{"compound": "Be₂CdZnSe₄", "space_group": "I4̄2m, no. 121", "method": "r²SCAN", "formation energy from the elements [eV per atom]": -0.81}
{"compound": "Mg₂InSbO₆", "space_group": "R3, no. 146", "system": "-1% uniaxial strain along [0001]", "method": "r²SCAN", "computed band-gap energy [eV]": 3.07}
{"compound": "HfV₃Cd₂C₂", "space_group": "P3m1, no. 156", "method": "MS1", "remark": "doubtful: it includes the strain energy of another functional's geometry", "formation energy from the elements [eV per atom]": -0.33}
{"compound": "TiFe₆Ge₄Si₂", "space_group": "P6/mmm, no. 191", "system": "+1.5% uniaxial strain along [1-100]", "method": "HSE", "magnetization M [μ_B/atom]": 0.01}
{"compound": "Ba₆Ni₅O₁₅", "space_group": "R32, no. 155", "method": "HSEsol", "computed band-gap energy [eV]": 2.29}
{"compound": "LaYAg₃Zn", "space_group": "Cm, no. 8", "method": "GGA-PBEsol", "electronic density of states near the Fermi level (within about 0.2 eV) [states/eV per atom]": 0.674}
{"compound": "AuSnSb", "space_group": "F4̄3m, no. 216", "method": "MS2", "computed band-gap energy [eV]": 0.00}
{"compound": "HfTiNbSn", "space_group": "P4mm, no. 99", "system": "+0.8% biaxial strain in the (001) plane", "method": "PBEsol+SOC", "electronic density of states near the Fermi level (within about 0.2 eV) [states/eV per atom]": 0.723, "Fermi velocity averaged over the Fermi surface [10⁵ m/s]": 3.518, "elastic strain energy [meV/atom]": 1.474, "avg. in-plane stress (+ = tension) [GPa]": 1.560}
{"compound": "GaAl3P4", "space_group": "Pmm2", "system": "+1.5% biaxial strain in the (100) plane, other dimensions held", "method": "HSE", "computed E_g (direct) [eV]": 2.293}
{"compound": "wurtzite aluminum nitride", "system": "+1.12% shear strain between [11-20] and [1-100]", "method": "HISS", "computed E_g (direct) [eV]": 6.766, "reciprocal of the direction-averaged inverse hole effective mass [m0]": 0.694, "elastic strain energy [meV/atom]": 0.573, "shear stress τ [GPa]": 1.589, "experiment": "unstrained AlN (P63mc): band gap 6.3 eV (direct)"}
{"compound": "NaBaAs", "space_group": "P-62m", "method": "GGA-PBEsol", "single-crystal elastic constant C13 [GPa]": 20.58, "single-crystal elastic constant C33 [GPa]": 69.08, "single-crystal elastic constant C44 [GPa]": 26.59, "ν (Hill average)": 0.225, "polycrystalline P-wave velocity [km/s]": 3.786, "v_t (polycrystal) [km/s]": 2.255}
{"compound": "CaPtO₃", "space_group": "P6₃22, no. 182", "method": "r²SCAN", "volume per atom [Å3/atom]": 13.7, "experiment": "CaPtO3 (Cmcm): volume 11.40 Å³/atom (diffraction)"}